Simulation summary

Calculations on KMgHBr2 (Pmmm) (on the lattice of RbMgHBr2) with GW (G₀W₀@PBE) yield a calculated band-gap energy of 6.22 eV. With HSE06, we obtain for a sheet of ReNbS2Te2 (+1.2% biaxial strain in its plane) a calculated band-gap energy of 1.18 eV. Calculations on rhombohedral Au4InBi (No. 146) (-1.5% biaxial strain in the (0001) plane) with PBEsol yield a calculated band-gap energy of 0.00 eV. Measurements on MoC (NaCl type, Fm-3m) find a band gap of 0 eV (a metal, no gap). Calculations on hexagonal MoC (molybdenum monocarbide) (No. 186) with r2SCAN yield a calculated band-gap energy of 0.00 eV. Calculations on In3GaP2As2 (Cm) with rSCAN yield a calculated band-gap energy of 0.17 eV. With PW91, we obtain for AuMgPt4 (P-6) a calculated band-gap energy of 0.00 eV. With r2SCAN, we obtain for rhombohedral LuBiAl2O6 (No. 155) a calculated band-gap energy of 3.01 eV. Calculations on cubic PbMoO3 with PBEsol+U yield a calculated band-gap energy of 0.00 eV. Calculations on orthorhombic W3MoO12 (No. 25) with HSE06@PBE yield a calculated band-gap energy of 1.97 eV. With WC, we obtain for tetragonal CaMg2Pb (No. 123) (on the lattice of SrMg2Pb) a calculated band-gap energy of 0.00 eV. Calculations on ZrWN2 (P-6) (-3% biaxial strain in the (0001) plane) with rVV10 yield a calculated band-gap energy of 0.00 eV. With HSE06@PBE, we obtain for tetragonal AgTlI2 (No. 140) a calculated band-gap energy of 1.83 eV. Calculations on trigonal GaAlAs2 (No. 156) with GW (G₀W₀@PBEsol) yield a calculated band-gap energy of 1.52 eV. Calculations on orthorhombic NbWCN (No. 51) (-3% biaxial strain in the (001) plane) with PBEsol yield a calculated band-gap energy of 0.00 eV. With LDA, we obtain for orthorhombic Ag3Cu3Sn2 (No. 25) (+2% biaxial strain in the (001) plane) a calculated band-gap energy of 0.00 eV. Calculations on cubic Mg3Y2P4 (No. 215) (on the lattice of Mg3Y2As4) with HSE06@PBE yield a calculated band-gap energy of 2.19 eV. Calculations on Li2TaNbS6 (R3) (-2% biaxial strain in the (0001) plane) with HSE06@PBE yield a calculated band-gap energy of 1.68 eV. With PBEsol, we obtain for hexagonal PdIrSi (No. 189) a calculated band-gap energy of 0.00 eV. With r2SCAN, we obtain for monoclinic Al5BN3P3 (No. 8) a calculated band-gap energy of 0.30 eV. Measurements on unstrained BaZrO3 (perovskite, Pm-3m) find a band gap of 5.0 eV (powder, optical spectroscopy). Calculations on cubic perovskite barium zirconate (+1.5% biaxial strain in the (001) plane, other dimensions held) with GW (G₀W₀@PBEsol) yield a calculated band-gap energy of 4.68 eV. As measured, unstrained TlPbI3 (Cmcm) has a band gap of 2.3 eV. With PBE, we obtain for orthorhombic TlPbI3 (thallium lead iodide) (No. 63) (+3% shear strain between [001] and [100]) a calculated band-gap energy of 2.16 eV. Calculations on tetragonal TeSe2 (No. 96) with PBE yield a calculated band-gap energy of 0.51 eV. With r2SCAN, we obtain for tetragonal PbGeC2 (No. 115) (-1% uniaxial strain along [110]) a calculated band-gap energy of 0.47 eV. Calculations on hexagonal Ba2AgAuBi2 (No. 187) with LDA yield a calculated band-gap energy of 0.00 eV.